Simulation summary

Ge1 Mn1 Zr1 (P6̄2m, hexagonal); mBEEF (remark: doubtful: it includes the strain energy of another functional's geometry); E_f -0.67 eV/atom
Lu2 Ni1 S4 (Fd3̄m, cubic); PET-OMat-S (machine-learned potential) (remark: not the ground state); Hill-averaged shear modulus GH 15.53 GPa; E_Hill 43.08 GPa; single-crystal elastic constant C11 87.92 GPa; single-crystal elastic constant C12 51.01 GPa; single-crystal elastic constant C44 13.84 GPa; νH 0.387
Ag3 Cr1 Te4 (Imm2, orthorhombic); PBEsol+DMFT; largest long-lived d-shell local moment in the paramagnetic state 3.495 μ_B; largest instantaneous d-electron local moment 3.765 μ_B
tetragonal SnTiO3 (P4mm); SevenNet-l3i5+D3(BJ) (machine-learned potential); mean atomic volume 13.3 A^3/atom
Ag3 Cu1 O12 V4 (Immm, orthorhombic), (001) biaxial strain, ε = -3%; CHGNet 0.3.0 (machine-learned potential); mean atomic volume 10.4 A^3/atom
wurtzite indium(III) antimonide, uniaxial strain ∥ [0001]: -2.4%; SCAN; mean atomic volume 34.2 A^3/atom [experiment: unstrained InSb (F-43m): volume = 33.85 Å³/atom (diffraction)]
RhCo2Ni8 (C2/m), -2.4% biaxial strain in the (010) plane; DFT-r2SCAN; net spin moment 0.93 μ_B/atom
AuPd4 (Immm); PET-OMat-S (machine-learned potential); Debye temperature ΘD from the average sound velocity 215.4 K